Calculated properties

SrCu2O3 (strontium copper oxide) in Pmmn, bromine at the oxygen position (6-fold site), 1 of 24 replaced
functional: SOGGA
remark: doubtful: it includes the strain energy of another functional's geometry
energy of substitution: 3.23 eV

Lu2Ti2O7 (lutetium dititanate) in C2/m, neutral titanium vacancy defect, 33-atom supercell
functional: r²SCAN
total spin magnetic moment of the cell: 4 Bohr magnetons
maximum site-projected spin moment: 0.809 Bohr magnetons

NaAlP2Se6 in C2
functional: rVV10
electron band mass: 0.25 m0

Au-Ag-Bi compound AuAg14Bi in Amm2, neutral silver vacancy defect (site 1 of 7), 32-atom supercell
functional: r2SCAN-L
density of states within about 0.4 eV of the Fermi energy: 0.300 states/eV per atom

Cs5AuP2 (cesium gold phosphide) in R-3m
functional: PBEsol
ΔE_f: -0.35 eV atom⁻¹

YbAl2Si2 (ytterbium aluminum silicide) in P-3m1, (11-20)-oriented surface, d_slab = 16.5 Å
functional: r2SCAN+SOC
remark: doubtful
density of states within about 0.2 eV of the Fermi energy: 2.821 states/eV per atom

Ti6Ga2O (titanium gallium oxide) in Fm-3m, (1 1 1)-oriented surface, d_slab = 18.5 Å
functional: HSE06
remark: doubtful
vacuum work function: 4.30 eV

Hf-Ni-Al compound HfNi4Al3 in P4/mmm, gallium at the aluminum position (site 3 of 3), 1 of 12 replaced
functional: PBEsol
density of states within about 0.4 eV of the Fermi energy: 0.529 states/eV per atom

Ag-Cu-Al compound Ag2Cu4Al in R3m, nickel at the copper position (site 3 of 4), 25% Ni-doped
functional: BLYP
remark: doubtful
total spin magnetic moment of the cell: 0.219 Bohr magnetons
maximum site-projected spin moment: 0.213 Bohr magnetons

Hf-Au-Cu-Al compound Hf3Au2CuAl3 in P31m, neutral gold antisite on the aluminum site, relative to the pure elements, supercell of 27 atoms
functional: MACE-MPA-0 (machine-learned potential)
defect formation enthalpy ΔH_f: 0.15 eV

BaZrN2 (barium zirconium nitride) in P4/nmm, (1 0 0)-oriented surface, d_slab = 6.2 Å
functional: HSE06
computed bandgap: 1.82 eV
lab value: bulk BaZrN2 (P4/nmm): band gap 1.97 eV (polycrystal, optical absorption edge)

BaMgH4 (barium magnesium hydride) in Cmcm, bismuth at the magnesium position, 1 of 8 replaced
functional: r²SCAN
total spin magnetic moment of the cell: 1 Bohr magnetons

Ti5Ga2C3 (titanium gallium carbide) in R-3m, zinc at the gallium position, 1 of 8 replaced
functional: vdW-DF2
density of states within about 0.4 eV of the Fermi energy: 0.411 states/eV per atom

IrNi3Si4 (iridium nickel silicide) in R3
functional: mTASK
density of states within about 0.4 eV of the Fermi energy: 0.229 states/eV per atom

SrTa2O6 (strontium metatantalate) in C2/m
functional: MACE-MPA-0+D3(BJ) (machine-learned potential)
ΔE_f: -3.19 eV atom⁻¹

Al5P3Sb2 in Imm2, (100) surface, 6.1 Å film
functional: r2SCAN+rVV10
ionization potential (IP): 5.42 eV

rock-salt neptunium monoselenide, (0 0 1)-oriented surface, d_slab = 11.4 Å
functional: PBEsol
vacuum work function: 3.10 eV

ordered SnS0.25Se1.75 in Cm, 2D form, number of layers: 2
functional: HSE06+D3(BJ)
computed min. direct gap: 1.511 eV
hole effective mass m_h* harmonically averaged over directions: 0.333 m0

Zr-Ir-Pd compound ZrIr2Pd in P4/mmm, neutral palladium vacancy defect, relative to the pure elements, supercell of 32 atoms
functional: LDA
remark: doubtful: it includes the strain energy of another functional's geometry
defect formation enthalpy ΔH_f: 3.04 eV

Ca3Mg4Y2, (0001) film, about 10 Å thick (on the ordered crystal's own axes), with Na for the outermost Ca
functional: r2SCAN-L
computed bandgap: 0.00 eV

Mn-Ir-Al compound MnIr2Al4 in R-3m, (0001)-oriented surface, d_slab = 20.1 Å
functional: MVS
density of states within about 0.2 eV of the Fermi energy: 0.324 states/eV per atom
spin polarization near the Fermi level: -42.46 %
maximum site-projected spin moment: 3.623 Bohr magnetons

Cr-Ru compound Cr4Ru in I4/m
functional: PBEsol
second-order elastic constant C33: 469.9 GPa
second-order elastic constant C44: 116.5 GPa
Poisson's ratio (Hill): 0.319
aggregate compressional wave velocity V_P: 7.159 km/s
speed of sound (shear waves, polycrystal): 3.689 km/s
elastic Debye temperature θ_D: 542.5 K

ordered Hf0.25Ti0.75Si in Pmc2_1, (1 1 0)-oriented surface, d_slab = 8.3 Å
functional: r²SCAN
surface energy: 2.32 J m⁻²

SnSi3C2Ge2 in Fmm2
functional: PBEsol
ΔE_f: 0.31 eV atom⁻¹